| Crystal | Symmetry | System | Functional | Remark | Result | experiment |
|---|---|---|---|---|---|---|
| elemental bismuth-IV | - | - | GGA-PBE | - | V/N 33 Å³/atom | Bi (R-3m): volume 35.38 Å³/atom (diffraction) |
| Ga2SSe | P63mc | -0.5% biaxial strain in the (0001) plane | PET-MAD-S 1.6+D3(BJ) (machine-learned potential) | - | V/N 23 Å³/atom | - |
| AgAuSn8 | C222 | +1.5% biaxial strain in the (001) plane, other dimensions held | SevenNet-l3i5 (machine-learned potential) | - | energy relative to the unstrained structure 3.766 meV/atom; mean biaxial stress (tension positive) 1.458 GPa | - |
| BCoFe | Cm | - | GGA-PBE | - | DOS near E_F (about ±0.4 eV) 0.810 states/eV per atom; degree of spin polarisation around E_F -32.53 %; largest local magnetic moment (spin contribution) 1.990 μ_B | - |
| GaB3N2As2 | P3m1 | - | GFN1-xTB (tight binding) | - | lowest ω_opt(Γ) (< 0 if imaginary) 94.97 cm^-1 | - |
| α-PbO2-type titanium(IV) oxide | - | -1.5% biaxial strain in the (001) plane, other dimensions held | GFN1-xTB (tight binding) | - | energy relative to the unstrained structure 4.195 meV/atom; mean biaxial stress (tension positive) -5.075 GPa | - |
| AlGa2N4Sc | Pm | +3.6% shear strain between [001] and [100] | GGA-PBEsol | - | electron effective mass m* 0.26 m_e | - |
| O5VW | Pmn21 | no spin | r²SCAN | doubtful: it includes the strain energy of another functional's geometry | energy relative to the solution obtained from ferromagnetic initial spins 338.6 meV per V atom | - |
| Ge3Si3N8 | P-6 | at 10 GPa | HSE06@PBE | - | calculated E_gap 5.0 eV | - |
| Cr2Cu3F12Na | Cmmm | - | PBE+U | - | largest local magnetic moment (spin contribution) 2.940 μ_B | - |
| LiNaNbO2 | P3m1 | at 7.5 GPa | GGA-PBE | - | volume change -9.709 % | - |
| CMn2ReSn | P4/mmm | -0.5% biaxial strain in the (001) plane | MACE-MPA-0 (machine-learned potential) | - | V/N 13 Å³/atom | - |
| InN3Sc2 | I4/mmm | - | GGA-PBE | - | V/N 12 Å³/atom | - |
| Rb2MgZnF6 | P4/mmm | +1.5% biaxial strain in the (001) plane | PBE+U | - | calculated direct gap E_g,dir 5.969 eV | - |
| MgNi4S6 | R-3 | -1% uniaxial strain along [0001] | GGA-PBEsol | - | DOS near E_F (about ±0.4 eV) 0.583 states/eV per atom; energy relative to the unstrained structure 0.517 meV/atom; uniaxial stress σ (positive in tension) -1.101 GPa | - |
| α-elemental tin | Fd-3m | - | GGA-PBEsol | - | DOS near E_F (about ±0.2 eV) 0.069 states/eV per atom; polycrystalline shear modulus in the Voigt-Reuss-Hill approximation 22.06 GPa; polycrystalline Young's modulus (Hill) 56.31 GPa; elastic stiffness coefficient c11 62.41 GPa; elastic stiffness coefficient c12 31.74 GPa; elastic stiffness coefficient c44 28.15 GPa | C11 69 GPa (inelastic neutron scattering), C12 29 GPa (diamond), C44 36.2 GPa (gray tin, 300 K); Sn (body-centred tetragonal, I41/amd): Young's modulus 55 GPa; Sn (β, I41/amd): shear modulus 18.4 GPa (293 K) |